{"formula": "2H-CuScO2", "sg": "P63/mmc", "case": "temperature: 300", "xc": "Boltzmann equation in r2SCAN", "Tr(κL)/3 at 300 K from DFT (r2SCAN) and the Boltzmann transport equation [W/(m K)]": 24.18, "smallest principal value of the lattice thermal conductivity tensor at 300 K from the Boltzmann transport equation with r²SCAN [W/(m K)]": 20.40, "highest-to-lowest directional ratio of lattice thermal conductivity κl at 300 K obtained by solving the BTE with r2SCAN force constants": 1.55, "average frequency-normalised phonon linewidth at 300 K (Boltzmann transport, r2SCAN) [%]": 1.51, "off-diagonal share of the lattice thermal conductivity at 300 K from r2SCAN Boltzmann transport [%]": 0.86}
{"formula": "LiNbTeSe", "sg": "P63mc", "case": "temperature: 300", "xc": "Boltzmann equation in r2SCAN", "Tr(κL)/3 at 300 K from DFT (r2SCAN) and the Boltzmann transport equation [W/(m K)]": 6.00, "κ_lat along the lowest-conductivity axis (T = 300 K, r²SCAN) [W/(m K)]": 1.51, "κph anisotropy (most conductive over least conductive direction) at T = 300 K in r2SCAN": 5.5, "r2SCAN average phonon linewidth-to-frequency ratio at 300 K [%]": 2.4, "off-diagonal share of the lattice thermal conductivity at 300 K from r2SCAN Boltzmann transport [%]": 1.21}
{"formula": "AlN", "sg": "Fm-3m", "case": "temperature: 300, grain: 20", "xc": "Boltzmann equation in r2SCAN", "Tr(κL)/3 at 300 K from DFT (r2SCAN) and the Boltzmann transport equation [W/(m K)]": 75.30, "smallest principal value of the lattice thermal conductivity tensor at 300 K from the Boltzmann transport equation with r²SCAN [W/(m K)]": 75.30, "highest-to-lowest directional ratio of lattice thermal conductivity κl at 300 K obtained by solving the BTE with r2SCAN force constants": 1.00, "average frequency-normalised phonon linewidth at 300 K (Boltzmann transport, r2SCAN) [%]": 0.81, "off-diagonal share of the lattice thermal conductivity at 300 K from r2SCAN Boltzmann transport [%]": 0.81, "isotropically averaged lattice contribution to the thermal conductivity for a crystallite size of 20 nm at 300 K (DFT, r2SCAN) [W/(m K)]": 22.6, "experimental value": "AlN (P63mc): thermal conductivity = 285 W/(m K) (295 K)"}
{"formula": "Al4Si3N8", "sg": "R3m", "case": "temperature: 300, grain: 20", "xc": "Boltzmann equation in r2SCAN", "Tr(κL)/3 at 300 K from DFT (r2SCAN) and the Boltzmann transport equation [W/(m K)]": 90.74, "smallest principal value of the lattice thermal conductivity tensor at 300 K from the Boltzmann transport equation with r²SCAN [W/(m K)]": 88.10, "highest-to-lowest directional ratio of lattice thermal conductivity κl at 300 K obtained by solving the BTE with r2SCAN force constants": 1.04, "average frequency-normalised phonon linewidth at 300 K (Boltzmann transport, r2SCAN) [%]": 0.23, "off-diagonal share of the lattice thermal conductivity at 300 K from r2SCAN Boltzmann transport [%]": 0.62, "isotropically averaged lattice contribution to the thermal conductivity for a crystallite size of 20 nm at 300 K (DFT, r2SCAN) [W/(m K)]": 14.8}
{"formula": "CdZnAs4", "sg": "F222", "case": "temperature: 300", "xc": "Boltzmann equation in r2SCAN+rVV10", "Tr(κL)/3 at 300 K from DFT (r2SCAN) and the Boltzmann transport equation [W/(m K)]": 3.88, "smallest principal value of the lattice thermal conductivity tensor at 300 K from the Boltzmann transport equation with r²SCAN [W/(m K)]": 3.18, "highest-to-lowest directional ratio of lattice thermal conductivity κl at 300 K obtained by solving the BTE with r2SCAN force constants": 1.54, "average frequency-normalised phonon linewidth at 300 K (Boltzmann transport, r2SCAN) [%]": 1.94, "off-diagonal share of the lattice thermal conductivity at 300 K from r2SCAN Boltzmann transport [%]": 2.48}
{"formula": "Tl2AlTiAs3O12", "sg": "P213", "case": "temperature: 300", "xc": "Boltzmann equation in r2SCAN", "Tr(κL)/3 at 300 K from DFT (r2SCAN) and the Boltzmann transport equation [W/(m K)]": 1.18, "smallest principal value of the lattice thermal conductivity tensor at 300 K from the Boltzmann transport equation with r²SCAN [W/(m K)]": 1.18, "highest-to-lowest directional ratio of lattice thermal conductivity κl at 300 K obtained by solving the BTE with r2SCAN force constants": 1.00, "r2SCAN average phonon linewidth-to-frequency ratio at 300 K [%]": 6.1, "proportion of the phonon thermal conductivity due to interband tunnelling at 300 K in r2SCAN [%]": 78}
{"formula": "LaGeAsO6", "sg": "P312", "case": "temperature: 300", "xc": "Boltzmann equation in r2SCAN", "Tr(κL)/3 at 300 K from DFT (r2SCAN) and the Boltzmann transport equation [W/(m K)]": 10.10, "κ_lat along the lowest-conductivity axis (T = 300 K, r²SCAN) [W/(m K)]": 7.70, "highest-to-lowest directional ratio of lattice thermal conductivity κl at 300 K obtained by solving the BTE with r2SCAN force constants": 1.47, "average frequency-normalised phonon linewidth at 300 K (Boltzmann transport, r2SCAN) [%]": 1.18, "off-diagonal share of the lattice thermal conductivity at 300 K from r2SCAN Boltzmann transport [%]": 2.85}
{"formula": "Ta3TiCu3O11", "sg": "C2221", "case": "temperature: 300", "xc": "Boltzmann equation in r2SCAN", "Tr(κL)/3 at 300 K from DFT (r2SCAN) and the Boltzmann transport equation [W/(m K)]": 2.31, "average frequency-normalised phonon linewidth at 300 K (Boltzmann transport, r2SCAN) [%]": 3.42, "off-diagonal share of the lattice thermal conductivity at 300 K from r2SCAN Boltzmann transport [%]": 33.21}